DFT results

DFT-PBEsol predicts that v_Fe× in Fe₃Pt (Pm3̄n) (32-atom cell, Fe-rich) has a defect formation energy of 1.54 eV.

HSE06+D3 gives a two-dimensional (2D) nanosheet of 3R-Lu₂CCl₂ (2 layers) an avg. NN distance rNN of 2.553 Å, a separation of the outermost nuclei along the surface normal of 15.30 Å and a mean spacing of neighbouring layers of 9.250 Å.

DFT-PBEsol gives a neutral In vacancy (site 1 of 7) in In7GaAsSb7 (P1) (48-atom cell) (remark: doubtful: the moment doesn't fit the electron count, so bands are partly filled on this k-mesh) a total magnetic moment per cell of 0.673 Bohr magnetons and a highest spin magnetic moment among all atomic sites of 0.056 Bohr magnetons.

PET-MAD-S 1.6 (machine-learned potential) gives the (001) surface of Ag2Cu (P4/nmm) (11.1 Å film) an E_surf of 1.04 J m⁻².

DFT-r2SCAN predicts that the (110) surface of KFe2Se3 (Cmcm) (6.9 Å film) has a density of states N(E) averaged over approximately EF ± 0.2 eV of 0.484 states/eV per atom, a spin polarisation in the vicinity of the Fermi level of 90.22 % and a highest spin magnetic moment among all atomic sites of 2.324 Bohr magnetons.

DFT-HSE06 gives a (110)-oriented surface of Ba₃Au₃Ag₂ (Cmcm) (8.8 Å film) a density of states N(E) averaged over approximately EF ± 0.2 eV of 0.508 states/eV per atom.

DFT-PBEsol gives Nb₂WB₆ (R3̄m) an atomic volume of 9.0 Å³/atom.

HISS+SOC predicts that a (100)-oriented surface of RbNa₄I₅ (C2/m) (13.4 Å film) has an EA of 2.31 eV.

DFT-r2SCAN gives Au2CuAg5 (I4/mmm) a formation energy from the elements of -0.02 eV/atom.

optB88-vdW predicts that Au_Ru in Ru₂B₃ (P6₃/mmc) (1 in 16) has a density of states N(E) averaged over approximately EF ± 0.4 eV of 0.248 states/eV per atom.

r²SCAN+D3(BJ) gives v_Ti× (next to 3 S and 3 Se) in TiSnS₃Se (P3m1) (36-atom cell) an average outward relaxation of the first-neighbor shell around the defect of -0.173 Å and a displacement d_max of the most displaced host atom of 0.987 Å.

r²SCAN+SOC gives TaPd₂ (I4/mmm) an atomic volume of 15.8 Å³/atom. Experimentally, TaPd2 (Immm) has a volume of 15.36 Å³/atom (diffraction).

PET-OMat-S (machine-learned potential) gives Zn substituting for Si (next to 8 Mn and 6 Si) in Mn3Si4 (I4/mmm) (1 in 20) an energy of substitution of 1.08 eV.

vdW-DF3-opt1 gives a (010)-oriented surface of Y₂Rh₂In (Immm) (11.6 Å film) a density of states N(E) averaged over approximately EF ± 0.2 eV of 0.716 states/eV per atom.

AM05 predicts that a (010)-oriented surface of Ti₃Cu₂Al₄ (C2/m) (4.2 Å film) has a density of states N(E) averaged over approximately EF ± 0.2 eV of 1.017 states/eV per atom.

SCAN gives Al_Ni× (site 1 of 2) in Ni₂AgCuAl₆ (P3m1) (40-atom cell) a density of states N(E) averaged over approximately EF ± 0.4 eV of 0.243 states/eV per atom.